Formula; Symmetry; Case; Theory; Remark; Result; experiment
Zr3Ge3N8; Imm2; +2% uniaxial strain along [001]; MACE-MPA-0 (machine-learned potential); -; volume per atom 12.5 Å^3/atom; -
Hf5C3Si2; C2/m, No. 12; at a pressure of 3 GPa; LDA; -; "unit cell dimension a 5.567 Å; b-axis lattice constant 3.215 Å; length of lattice vector c 15.83 Å; volumetric mass density 11.62 g cm⁻³; mean nearest-neighbour (NN) spacing 2.332 Å; average Hf-site bond length (first coordination sphere) 2.245 Å"; -
ordered InTe0.5S0.5; Fmmm, No. 69; at a pressure of 2 GPa; PBEsol; -; "d_max from Te to its first coordination shell 2.806 Å; dilatation ΔV/V -7.597 %"; -
Pb3CaBa2O9; P-3m1, No. 164; -; LDA; doubtful: it includes the strain energy of another functional's geometry; enthalpy of formation -1.98 eV per atom; -
Cu2Pt; Fm-3m, No. 225; -; PBEsol; doubtful; "near-Fermi-level density of states (DOS, window half-width ≈ 0.2 eV) 0.410 states/eV per atom; average v_F 3.032 10⁵ m/s"; -
NiMn; R-3m; -; SevenNet-l3i5 (machine-learned potential); -; volume per atom 10.9 Å^3/atom; NiMn (P4/mmm): volume = 11.89 Å³/atom (diffraction)
La2Co3; Cmce; +1% biaxial strain in the (001) plane; PBE; -; calculated band gap E_g 0.00 eV; -
ordered Mg0.25Zn0.75O; Amm2, No. 38; -2% uniaxial deformation along [010]; GW (G₀W₀@PBEsol); -; calculated band gap E_g 2.52 eV; Mg0.25Zn0.75O (alloy, wurtzite, P63mc): band gap = 3.8 eV (film, 300 K, optical absorption)
Zn6SeS2Te3; P31m; +1.6% biaxial strain in the (0001) plane; PBEsol; -; perpendicular strain ε_⊥ along the (0001) normal -0.909 %; -
HgClI; P-4m2, No. 115; -; GW (G₀W₀@PBE); -; calculated band gap E_g 1.48 eV; -
Sc2TaNbO8; P2; +2.4% uniaxial strain along [100]; HSE06; -; calculated band gap E_g 5.21 eV; -
AlSc2YN4; I4/mmm, No. 139; -2.4% uniaxial deformation along [001]; PBE; -; "E(ε) − E(0) 7.979 meV atom⁻¹; applied uniaxial stress (σ > 0 for tension) -9.415 GPa"; -
rock-salt CdO; -; -; LDA; -; "longitudinal sound speed in the polycrystalline material 5.389 km/s; transverse elastic wave velocity in the polycrystal 2.658 km/s; Debye temperature Θ_D from the average sound velocity 382.1 K"; Debye temperature = 450 K
TaBiCd2O6; R-3, No. 148; ε_biax = -2% in the (0001) plane; HSE06@PBE; -; calculated E_g^dir 3.291 eV; -
Sb2S3; -; 2D sheet, in-plane ε_xx = ε_yy = -2%; PBE; -; E_vac − E_CBM 4.68 eV; -
SnAg2Au3; C2/m, No. 12; -; PBEsol; -; near-Fermi-level density of states (DOS, window half-width ≈ 0.2 eV) 0.234 states/eV per atom; -
AgZnF3; Pnma; -; r2SCAN; -; enthalpy of formation -2.04 eV per atom; -
ScCo3C; Pm-3m; -; LDA; -; enthalpy of formation -0.41 eV per atom; -
ordered Cd0.5Hg0.5Se; P3m1, No. 156; -; PBE+D3; doubtful; "elastic tensor component C44 9.74 GPa; Poisson's ratio (Hill) 0.393; longitudinal sound speed in the polycrystalline material 3.088 km/s; transverse elastic wave velocity in the polycrystal 1.298 km/s; Debye temperature Θ_D from the average sound velocity 141.8 K"; -
ordered In0.5Ga0.5Se0.5Te0.5; P3m1, No. 156; -; PET-MAD-S 1.6 (machine-learned potential); -; minimum optical phonon frequency ω_min at the Γ point (imaginary modes negative) 53.16 cm⁻¹; -
GaBi; Pm-3m; -; LDA; -; "unit cell dimension a 3.623 Å; volumetric mass density 9.730 g cm⁻³; mean nearest-neighbour (NN) spacing 3.138 Å; shortest interatomic distance involving Bi 3.138 Å"; -
Pt3Mg2O8; P63mc, No. 186; -; HSE06; -; calculated E_g^dir 2.951 eV; -
ordered Rb1.5K1.5AgO; P-4m2, No. 115; -; SevenNet-0 (machine-learned potential); -; elastic tensor component C44 9.56 GPa; -
AlBN2; P3m1, No. 156; -4.5% biaxial strain in (0001), no Poisson relaxation; PBE; -; "E(ε) − E(0) 70.78 meV atom⁻¹; average in-plane stress (σ_xx + σ_yy)/2 (tensile > 0) -33.13 GPa"; -
ordered MnGa0.5Al0.5; Pmmm, No. 47; ferromagnetically ordered; PBE; -; magnetization M 1.20 μB/atom; -
VMoS2Se2; P-6m2, No. 187; +1.5% biaxial strain in (0001), no Poisson relaxation; PBE+D3(BJ); -; magnetization M 0.12 μB/atom; -
ordered MoSSe0.5Te0.5; P3m1, No. 156; +2% uniaxial deformation along [0001]; PBE+D2; -; "E(ε) − E(0) 1.430 meV atom⁻¹; applied uniaxial stress (σ > 0 for tension) 1.048 GPa"; -
PtCoRuSi6; Imm2, No. 44; ε_biax = +0.75% in the (100) plane; LDA; -; near-Fermi-level density of states (DOS, window half-width ≈ 0.2 eV) 0.251 states/eV per atom; -
NiMgO2; R-3m, No. 166; ε_biax = +2.4% in the (0001) plane; PBEsol; -; magnetization M 0.00 μB/atom; -
GeSSe; -; sheet, +3% biaxial strain in its plane; LDA; -; minimum optical phonon frequency ω_min at the Γ point (imaginary modes negative) 134.2 cm⁻¹; -
WZn3N4; Pmn21, No. 31; ε_biax = -2.4% in the (100) plane; PBEsol; -; "unit cell dimension a 6.651 Å; b-axis lattice constant 5.485 Å; length of lattice vector c 5.179 Å; volumetric mass density 7.664 g cm⁻³; mean nearest-neighbour (NN) spacing 1.918 Å; shortest W–neighbor distance in the first coordination shell 1.858 Å"; WZn3N4 (Pmn21): a = 6.56, b = 5.681, c = 5.324 Å (synchrotron powder XRD, on the paper's own axes)
CoCu3; Imm2, No. 44; -; PBEsol; -; enthalpy of formation 0.14 eV per atom; -